DFT results

Compound & Symmetry & Theory & Remark & ΔEf [eV/atom] & experiment \\
\hline
AgNbO3 & Pbcm & B3LYP & - & -2.10 & - \\
orthorhombic LiNiPO₄ (lithium nickel phosphate) & Pnma & BEEF-vdW & - & -1.89 & - \\
ilmenite magnesium metatitanate & - & r2SCAN meta-GGA & - & -3.26 & formation enthalpy = -1571.1 kJ/mol, or -3.2567 eV/atom (298 K) \\
orthorhombic BaNiF₄ (barium nickel tetrafluoride) & Cmc2₁ & DFT (PBE) & - & -2.81 & - \\
orthorhombic PbBiO₂Cl & Cmcm & LAK & - & -1.51 & - \\
Sr2Bi2O5 & Pnma & BLYP & - & -2.06 & - \\
B2 RuGa & Pm3̄m & revTPSS & - & -0.38 & formation enthalpy = -70.8 kJ/mol (powder, high-temperature direct synthesis calorimetry) \\
NiSO4 & Cmcm & optB88-vdW & - & -1.23 & formation enthalpy = -873.2 kJ/mol (orthorhombic, 298 K) \\
rhombohedral ScCl₃ (scandium(III) chloride) & R3̄ & HSEsol & - & -2.37 & formation enthalpy = -225.44 kcal/mol, or -2.444 eV/atom (298 K, solution calorimetry) \\
orthorhombic CsSc(SeO₃)₂ & Pnma & vdW-DF3-opt2 & - & -1.89 & - \\
monoclinic TlGaSe2 & C2/c & HSE06+D3 & D3 may have made this false; it relaxed far from the starting structure & -0.66 & - \\
IrSb3 & Im-3 & DFT (PBEsol) & - & -0.34 & formation enthalpy = -182 kJ/mol (powder, high-temperature direct synthesis calorimetry) \\